Calculated properties

ordered Hf0.6Zr0.4N [#71]
functional: GGA-PBE
enthalpy of formation: -1.74 eV/atom

magnesium germanium phosphide (MgGeP2) [#33]
functional: PET-OMat-S (machine-learned potential)
enthalpy of formation: -0.33 eV/atom

SnGe4 [R3m]
functional: SCAN
enthalpy of formation: 0.06 eV/atom

IrNiRuSi6 [#44]
functional: GGA-PBEsol
enthalpy of formation: -0.47 eV/atom

CaSnZnO3 [#99]
functional: r2SCAN meta-GGA
remark: doubtful: it includes the strain energy of another functional's geometry
enthalpy of formation: -1.83 eV/atom

ScPd4AuZn2 [#166]
functional: GGA-PBE
enthalpy of formation: -0.57 eV/atom

PbGe3 [#156]
functional: PBE+D3(BJ)
enthalpy of formation: 0.22 eV/atom

PtAuAg2Zn4 [#47]
functional: GGA-PBEsol
enthalpy of formation: -0.22 eV/atom

TaAsCl [#187], ordered, space group P-6m2, 0% unlike pairs
functional: PET-OMat-S (machine-learned potential)
remark: doubtful: it includes the strain energy of another functional's geometry
enthalpy of formation: -0.56 eV/atom

PbGeO4 [#31]
functional: GGA-PBEsol
enthalpy of formation: -1.26 eV/atom

InBiCr2O6 [#146]
functional: GGA-PBE
enthalpy of formation: -1.54 eV/atom

CdZnNI [#160]
functional: RPBE
remark: doubtful: it includes the strain energy of another functional's geometry
enthalpy of formation: 0.35 eV/atom

Y4Sc2InGaN8 [#6]
functional: GGA-PBE
enthalpy of formation: -1.24 eV/atom

Fe3CoB4 [#6]
functional: PET-OMat-S (machine-learned potential)
enthalpy of formation: -0.36 eV/atom

ordered Cs0.75Rb1.25O [#160]
functional: r2SCAN meta-GGA
remark: doubtful: it includes the strain energy of another functional's geometry
enthalpy of formation: -1.08 eV/atom

zinc phosphide (Zn3P2) [#224]
functional: SevenNet-l3i5 (machine-learned potential)
enthalpy of formation: -0.02 eV/atom
measured: Zn3P2 (P42/nmc): formation enthalpy = -160 kJ/mol (298 K, thermochemical tables)

Pd8PI [#81]
functional: GGA-PBEsol
remark: doubtful: it includes the strain energy of another functional's geometry
enthalpy of formation: -0.19 eV/atom

MgZn2O3 [#186]
functional: GGA-PBEsol
enthalpy of formation: -1.87 eV/atom

Mn3FeSi4 [#146]
functional: DFT-LDA
remark: doubtful: it includes the strain energy of another functional's geometry
enthalpy of formation: -0.56 eV/atom

ordered Ga0.4In0.6P [#44]
functional: DFT-LDA
remark: doubtful: it includes the strain energy of another functional's geometry
enthalpy of formation: -0.26 eV/atom

CdPb5S6 [#35]
functional: PET-OMat-S (machine-learned potential)
remark: doubtful: it includes the strain energy of another functional's geometry
enthalpy of formation: -0.43 eV/atom

Ti2MoWFe8 [#156]
functional: PET-OMat-S (machine-learned potential)
enthalpy of formation: -0.14 eV/atom

MnNbSe4 [#187]
functional: SevenNet-0 (machine-learned potential)
remark: doubtful: it includes the strain energy of another functional's geometry
enthalpy of formation: -0.57 eV/atom

HfSi2O6 [#21]
functional: RPBE
enthalpy of formation: -2.73 eV/atom

CoPt3Ge4 [#6]
functional: MACE-MPA-0 (machine-learned potential)
enthalpy of formation: -0.43 eV/atom

ZrSi5N8 [#6]
functional: PET-OMAD-S (machine-learned potential)
enthalpy of formation: -1.17 eV/atom

KAlZr2O6 [#38]
functional: r2SCAN meta-GGA
remark: doubtful: it includes the strain energy of another functional's geometry
enthalpy of formation: -3.09 eV/atom

InAl5N5As [#156]
functional: DFT-LDA
remark: doubtful: it includes the strain energy of another functional's geometry
enthalpy of formation: -1.08 eV/atom

TlGeI3 [#221]
functional: GGA-PBEsol
enthalpy of formation: -0.54 eV/atom

In6AsSb5 [#8]
functional: PBE+D3
enthalpy of formation: -0.15 eV/atom

TiTa3Nb2C3 [Cm]
functional: r2SCAN meta-GGA
enthalpy of formation: -0.70 eV/atom

NaAlTe2 [#140]
functional: GGA-PBEsol
enthalpy of formation: -0.65 eV/atom